## GaO in P41212
HLE17 results
average electron effective mass: 0.77 m_e

## NiPt4RuSi4 in Amm2, orthorhombic
DFT-r2SCAN results
electronic density of states near the Fermi level (within about 0.2 eV): 0.456 states/eV per atom

## MnZrO4 in P21/c, monoclinic
LAK results
net magnetic moment μ: 0.0 Bohr magnetons per atom

## AlNi6Hf in Amm2, orthorhombic, keeping the HfPd6Al lattice
DFT-r2SCAN results
⟨dNN⟩: 2.711 Å
⟨d⟩ from the Ni site to its 12 NNs: 2.780 Å

## ordered Mg0.5Cd0.5SnO3 in R3, rhombohedral
mBJ results
average electron effective mass: 0.35 m_e

## zinc-blende ZnSe in F-43m, cubic, [110], [001] shear strain component = +3.6%
WC results
energy relative to the unstrained structure: 2.967 meV atom⁻¹
shear stress σs: 1.182 GPa

## Al2Sr3Ge2 in Immm, orthorhombic, -1.5% isotropic strain within the (100) plane
DFT-r2SCAN results
longest center-to-vertex distance in the Sr coordination polyhedron: 3.582 Å
εzz (z normal to the (100) plane): 0.515 %

## Ti4FeAl5 in P4/mmm
DFT (LDA) results
reflectivity R(λ = 589 nm): 53.68 %
refractive index n (λ = 589 nm): 3.300
extinction coefficient κ (λ = 589 nm): 3.163
refractive index n (λ = 193 nm): 1.688
extinction coefficient κ (λ = 193 nm): 2.688

## Sr2MnReO6 in Fm-3m
DFT-r2SCAN results
remark: doubtful
net magnetic moment μ: 0.3 Bohr magnetons per atom
experimental value: Sr2MnReO6 (double perovskite, P21/c): saturation moment per atom = 0.28 μB (4.2 K, at 5 T)

## D019 V3Sn in P63/mmc, -1.5% biaxial strain in the (0001) plane
DFT (LDA) results
V/N: 14 Å³/atom
experimental value: unstrained V3Sn (P63/mmc): volume = 15.99 Å³/atom (diffraction)

## Al3Ni2Cr in P4/mmm, tetragonal, -2% isotropic strain within the (001) plane
BEEF-vdW results
remark: not the ground state
net magnetic moment μ: 0.0 Bohr magnetons per atom

## BaGe2Te3 in P-3m1, on the lattice of BaSn2Te3
DFT-r2SCAN results
average electron effective mass: 0.25 m_e